Calculated properties

Compound	Symmetry	System	Functional	K0 [GPa]	measured
L12 AuCu₃	Pm3̄m	-	rev-vdW-DF2	151	bulk modulus 152 GPa
triclinic AgAuTe₈Tl₂	P1̄	-	PET-MAD-S 1.6 (machine-learned potential)	21	-
hexagonal In₅PdY₃	P6̄2m	-	MACE-MPA-0 (machine-learned potential)	61	-
orthorhombic Be₂HgSSe₂	Cmc2₁	-	r²SCAN	73	-
Zr2PtSi2	Immm	-	PET-OMat-S (machine-learned potential)	151	-
tetragonal BiCa₂OSbSr₂	I4mm	-	SevenNet-0+D3(BJ) (machine-learned potential)	43	-
V3IrN	Pm-3m	-	MACE-MPA-0 (machine-learned potential)	224	-
Ca2SiO4	I4/mmm	at 16 GPa	vdW-DF3-opt2	236	Ca2SiO4 (P21/c) at ambient pressure: bulk modulus 103 GPa (powder)
KTlI2	R-3m	-	SevenNet-0 (machine-learned potential)	12	-
tetragonal Ca₆O₂SiSn	P4/mmm	-	SOGGA11	46	-
rhombohedral Br₃La	R3̄	-	r²SCAN+D3(BJ)	9	-
orthorhombic AlPd₅	Cmmm	-	PBEsol	196	-
SrPdSn3	I4mm	-	PBEsol	65	-
tetragonal CdPb₄Se₅	I4/mmm	cell parameters taken from CdSn₄Se₅	r²SCAN	66	-
In3Se2S	P3m1	-	r²SCAN+D3(BJ)	28	-
monoclinic CoCu₅	C2/m	-	EAM (force field)	132	-